Compound & Space group & Case & Theory & Result & observed \\
\hline
MgCuZn & Imma, No. 74 & - & DFT (PBEsol) & atomic volume 15 Å^3/atom & - \\
WSSe & P-3m1, No. 164 & - & PBE+D3(BJ) & elastic constant C$_{33}$ 51.41 GPa; elastic constant C$_{44}$ 11.09 GPa; Poisson's ratio ν$_{H}$ in the Hill approximation 0.251 & - \\
PbSiF$_{6}$ & R-3, No. 148 & - & HSE06@PBE & calculated direct band gap 7.383 eV & - \\
SnWSe$_{4}$ & P2/m, No. 10 & at a pressure of 1 GPa & rev-vdW-DF2 & atomic volume 23 Å^3/atom & - \\
SrPb & Cmcm & - & PET-OMat-S (machine-learned potential) & atomic volume 38 Å^3/atom & volume 35.66 Å³/atom (diffraction) \\
GaScO$_{3}$ & R3, No. 146 & - & DFT (PBEsol) & ΔH$_{f}$ -2.7 eV per atom & - \\
Ta2Nb4CN2 & C2 & -0.5% uniaxial strain along [001] & DFT (PBEsol) & atomic volume 13 Å^3/atom & - \\
HfZr2Se5Te & - & sheet & DFT (PBEsol) & calculated bandgap 0.0 eV & - \\